| crystal | symmetry | system | theory | result | experiment |
|---|---|---|---|---|---|
| K5AgO2Se | P4/mmm | - | HISS | calculated Eg^dir 3.468 eV; hole effective mass mh* harmonically averaged over directions 1.672 m_0; Voigt–Reuss–Hill shear modulus 12.10 GPa; Young's modulus E in the Hill approximation 31.55 GPa; elastic tensor component C11 49.06 GPa; elastic tensor component C12 8.87 GPa | - |
| CaGa2Se2Te2 | Cccm, No. 66 | biaxially strained by +1.2% in the (001) plane | TASK | calculated Eg^dir 1.904 eV | - |
| BNT | P4mm, No. 99 | - | DFT-HSE06 | calculated Eg^dir 4.304 eV; Voigt–Reuss–Hill shear modulus 32.11 GPa; Young's modulus E in the Hill approximation 83.13 GPa; E − E(C2/c) -19.75 meV per atom; Hill-averaged Poisson ratio 0.294; longitudinal acoustic velocity (polycrystalline average) 4.491 km/s | Na0.5Bi0.5TiO3 (alloy, R3c): optical gap 3.03 eV (ceramic, UV-visible) |
| Mg2CuAlTe4 | I-42m | - | DD-r2SCANH | calculated Eg^dir 2.738 eV | - |
| ordered Mg0.25Cd0.25Hg0.5S | P3m1, No. 156 | same cell size and shape as MgCdHg2Se4 | DFT-HSE06 | calculated Eg^dir 0.854 eV | - |
| GeSb2Te4 | - | sheet, +1% uniaxial strain along a shortest lattice vector | DFT (LDA) | calculated Eg^dir 0.474 eV | - |
| ScAgHfS4 | Imma, No. 74 | uniaxial [010] strain of -3% | LMBJ | calculated Eg^dir 1.457 eV | - |
| BaPb3S4 | P4/mmm, No. 123 | - | DFT-HSE06 | calculated Eg^dir 1.344 eV | - |
| Pb2ZrSnO6 | Pmm2 | +1% biaxial strain in the (001) plane | WC | calculated Eg^dir 2.486 eV | - |
| ordered Ba2.5Sr0.5Ti2O7 | Amm2, No. 38 | uniaxial [001] strain of -0.5% | DFT-HSE06 | calculated Eg^dir 3.377 eV | - |
| C3H9ClSi | P21/m, No. 11 | pressurized to 1 GPa | BLYP+D3 | calculated Eg^dir 6.289 eV | - |
| In4Se5S3 | Cm | Cm order with 44% unlike pairs | DD-RSH-CAM | calculated Eg^dir 1.159 eV | - |
| In5GaP3Sb3 | Pmm2, No. 25 | - | LAK | calculated Eg^dir 0.351 eV | - |
| C5H5Br2N | Pca21, No. 29 | pressurized to 4.5 GPa | GW (G0W0 from r2SCAN) | calculated Eg^dir 4.370 eV | - |
| lithium niobite | P63/mmc, No. 194 | uniaxial [11-20] strain of -3.6% | DFT-HSE06 | calculated Eg^dir 2.234 eV; hole effective mass mh* harmonically averaged over directions 0.683 m_0; energy difference ΔE with respect to the unstrained lattice 18.26 meV per atom; σ (uniaxial, tension positive) -17.28 GPa | - |
| RbLiPb2S3 | Cm, No. 8 | - | HSE12s+SOC | calculated Eg^dir 2.036 eV; hole effective mass mh* harmonically averaged over directions 1.500 m_0 | - |
| ordered GeS0.25Te0.75 | R3m, No. 160 | biaxially strained by +1% in the (0001) plane | TPSSh | calculated Eg^dir 0.627 eV | - |
| Sc2GaAlN4 | Cm | - | DFT (LDA) | calculated Eg^dir 1.414 eV | - |
| lead carbodiimide | P63/mmc, No. 194 | - | r2SCAN0 | calculated Eg^dir 3.810 eV | - |
| Cd2Zn4SSe5 | Cm | - | DFT-HSE06 | calculated Eg^dir 2.070 eV | - |
| Ag2GeS3 | Cc, No. 9 | biaxially strained by -1.5% in the (001) plane | DFT-HSE06 | calculated Eg^dir 1.329 eV | unstrained Ag2GeS3 (Cmc21): smallest direct gap 2.13 eV (powder, UV-vis diffuse reflectance) |
| perovskite bismuth indate | Pna21, No. 33 | uniaxial [010] strain of +1.6% | r2SCAN+rVV10 | calculated Eg^dir 3.484 eV | - |
| Sn3Ge2Si7 | P3m1 | +1% biaxial strain in the (11-20) plane | DFT-HSE06 | calculated Eg^dir 0.623 eV | - |
| C28H12F4N4O2S2 | P-1, No. 2 | pressurized to 1 GPa | HSEsol | calculated Eg^dir 0.776 eV | - |